First-principles data

Q: What does DFT (PBE) give for HfPbO4 [P-4m2]?
A: The cell volume per atom is 12.5 Å³ per atom.

Task: estimate the DFT (PBE) result for Fe2PtNi9 [P4/mmm].
Answer: cell volume per atom 11.5 Å³ per atom

Task: estimate the DFT (PBE) result for TiMo2 [I4/mmm].
Answer: cell volume per atom 15.8 Å³ per atom

Q: What does DFT (PBEsol) give for cristobalite-type BPO4 [I-4]?
A: The cell volume per atom is 10.2 Å³ per atom.
Measurements on it find a volume of 10.38 Å³/atom (diffraction).